Simulation summary

- BaSeI (space group Immm): r2SCAN lowest Γ-point phonon frequency excluding acoustic modes (imaginary reported as negative) 40.29 1/cm, mean electronic dielectric constant ε_∞ 3.824, mean long-wavelength refractive index 1.955
- Ag2NaLiI4 (space group I-42m): MS-B86bl (remark: doubtful: it includes the strain energy of another functional's geometry) ΔH_mix relative to LiAg3I4 (I-42m) and LiNa3I4 (I-42m) 2.625 meV/atom
- Ge2N2O (space group Cmc21): r2SCAN+D3(BJ) ΔE_f -0.69 eV/atom
- CaGeP2O8 (space group C2/m): WC computed E_gap 4.33 eV
- InZnHf4N2 (space group P-6m2): TM mean atomic volume 15.9 Å³ per atom
- W4TaN5 (space group Amm2): PBEsol Debye temperature from elastic wave velocities 526.9 K
- MgSrO4 (space group C2): HSE06 computed smallest valence-to-conduction band gap at the same k-point 5.467 eV
- Ni2PtCo5 (space group I4/mmm): PBEsol ΔH_mix relative to Co3Ni (Pm-3m) and Pt3Ni (Pm-3m) -1.39 meV/atom, isotropic Poisson ratio (VRH) 0.277, polycrystalline P-wave velocity 5.979 km/s, aggregate shear-wave velocity V_S 3.318 km/s, Debye temperature from elastic wave velocities 493.1 K
- MoNbW8 (space group P-1): LDA (remark: doubtful) DOS within ~0.2 eV of E_F 0.474 states/eV per atom
- SrLaAuGa (space group F-43m), on the lattice of CaLaAuGa: r2SCAN DOS within ~0.2 eV of E_F 0.643 states/eV per atom, average v_F 4.938 10⁵ m/s
- NbHf3CN3 (space group P4/mmm): LDA DOS within ~0.2 eV of E_F 0.322 states/eV per atom
- In2Sc2AlN5 (space group R3m): r2SCANh computed smallest valence-to-conduction band gap at the same k-point 2.708 eV
- AlB2N3 (space group P63mc), -1.5% biaxial strain in the (0001) plane: PBEsol energy relative to the unstrained structure 7.693 meV/atom, average in-plane normal stress (+ tensile, − compressive) -11.10 GPa
- Al2Cl2IBr3 (space group P1): MACE-MPA-0+D3(BJ) (machine-learned potential) mean atomic volume 27.7 Å³ per atom
- LuO2 (space group C2/m): HSE06+BSE (remark: doubtful) electron–hole binding energy of the lowest direct excitonic state 1.640 eV, lowest dipole-allowed exciton energy 4.294 eV, BSE refractive index at 589 nm 2.090
- NaRaSF (space group P4/nmm): MS-PBEl ΔE_f -2.31 eV/atom
- Al2Te3 (space group Cc), at 1 GPa: PBEsol mean atomic volume 30.1 Å³ per atom
- TlLiCs2Cl6 (space group Fm-3m): rMGGAC computed smallest valence-to-conduction band gap at the same k-point 2.725 eV
- Ta2O5 (tantalum pentoxide) (space group Cmmm), biaxially strained by +1.2% in the (100) plane: HSE06 computed smallest valence-to-conduction band gap at the same k-point 4.212 eV, energy relative to the unstrained structure 6.442 meV/atom, average in-plane normal stress (+ tensile, − compressive) 6.145 GPa; vs lab value: unstrained Ta2O5 (Amm2): band gap = 4.0 eV (powder, diffuse reflectance)
- Mg6SO3Se2 (space group P1), +3% biaxial strain in the (100) plane, other dimensions held: PBEsol energy relative to the unstrained structure 15.76 meV/atom, average in-plane normal stress (+ tensile, − compressive) 4.603 GPa
- B2 CuPd (space group Pm-3m), external pressure of 12 GPa: HSE06 DOS within ~0.2 eV of E_F 0.224 states/eV per atom, average v_F 8.654 10⁵ m/s
- Ca2Ge4As3P (space group Pm): SCAN+rVV10 (remark: doubtful: it includes the strain energy of another functional's geometry) ΔH_mix relative to CaGe2P2 (R-3m) and CaGe2As2 (R-3m) 3.001 meV/atom
- LiCl2 (space group P-1): r2SCAN (remark: doubtful) lowest Γ-point phonon frequency excluding acoustic modes (imaginary reported as negative) 38.66 1/cm, mean electronic dielectric constant ε_∞ 2.691, mean long-wavelength refractive index 1.640
- ZnAg2Cu2 (space group I4/mmm): r2SCAN (remark: without LO-TO splitting) highest Γ-point phonon frequency 210 1/cm
- PbBaSe2 (space group P4/mmm): HSE06 computed E_gap 1.59 eV
- SrO4 (strontium superoxide) (space group P2/m): LDA DOS within ~0.2 eV of E_F 0.996 states/eV per atom
- In2AsBi (space group I-42d): HISS mean atomic volume 32.3 Å³ per atom
- CsK3AuCl3 (space group Pm-3m): MACE-MPA-0 (machine-learned potential) ΔE_f -1.58 eV/atom
- antifluorite magnesium silicide, +2% biaxial (111) strain at constant perpendicular cell length: PBEsol (remark: doubtful: the gap is so narrow that the bands may be crossed or inverted) computed smallest valence-to-conduction band gap at the same k-point 1.562 eV; vs lab value: unstrained Mg2Si (fluorite, Fm-3m): smallest direct gap = 2.1 eV (Γ15 to Γ1 transition, from optical spectra)
- TiHf3S8 (space group C2/m): TPSS computed E_gap 0.28 eV
- TiLi2Cl6 (space group R-3): r2SCAN+D3(BJ)-ATM mean atomic volume 21.1 Å³ per atom
- Mg2Zn2HfSnO8 (space group C2/m): r2SCAN+rVV10 m_h* (harmonic average over directions) 1.138 m0